Calculated properties

Task: estimate the DFT-PBEsol result for trigonal Cr3RuCN3 [#156].
Answer: density of states within about 0.2 eV of the Fermi level 0.690 states/eV per atom

Q: What does DFT-PBEsol give for KLaZr2O6 [P4/mmm]?
A: The bulk modulus is 167 GPa.

Task: estimate the MACE-MPA-0 (machine-learned potential) result for tetragonal Ge3NbO8 [#115].
Answer: energy of formation -1.82 eV/atom

Q: What does SevenNet-l3i5 (machine-learned potential) give for rhombohedral Al4P3As [#160] (uniaxial strain ∥ [1-100]: -2%)?
A: The energy relative to the unstrained cell is 2.855 meV/atom and the uniaxial stress, positive in tension is -2.125 GPa.

Task: estimate the DFT-PBEsol result for trigonal CoAgNi [#156] (remark: doubtful).
Answer: density of states within about 0.4 eV of the Fermi level 1.080 states/eV per atom and largest spin moment on one atom 1.824 μB

Task: estimate the WC result for cubic Sn2HfRuO6 [#225].
Answer: net moment 0.20 μB/atom

Task: estimate the DFT-r2SCAN result for hexagonal MnRhAs [#189] (remark: doubtful: two programs disagree under PBEsol).
Answer: energy of formation -0.53 eV/atom

Task: estimate the WC result for rhombohedral Au4In7Sb [#160].
Answer: density of states within about 0.4 eV of the Fermi level 0.365 states/eV per atom

Task: estimate the vdW-DF result for cubic Rb2PtH6 [#225].
Answer: Poisson's ratio (Hill average) 0.295, longitudinal speed of sound in a polycrystal 2.487 km/s, transverse speed of sound in a polycrystal 1.340 km/s and elastic Debye temperature 169.7 K

Q: What does DFT-r2SCAN give for tetragonal KCu4Se3 [#123] (uniaxial strain ∥ [100]: +1.2%)?
A: The computed band gap is 0.00 eV.
In the lab, unstrained KCu4Se3 (P4/mmm) shows a band gap of 0 eV (metallic, no gap).

Task: estimate the rSCAN result for monoclinic Y2HfTiO7 [#8] (under biaxial strain of -3% in the (010) plane, other dimensions fixed).
Answer: computed smallest direct gap 4.772 eV

Q: What does DFT-r2SCAN give for NiAs-type AuSn (uniaxial strain ∥ [11-20]: +1%)?
A: The volume is 23.1 Å³/atom.
In experiments on unstrained AuSn (P63/mmc), the volume is 22.35 Å³/atom (diffraction).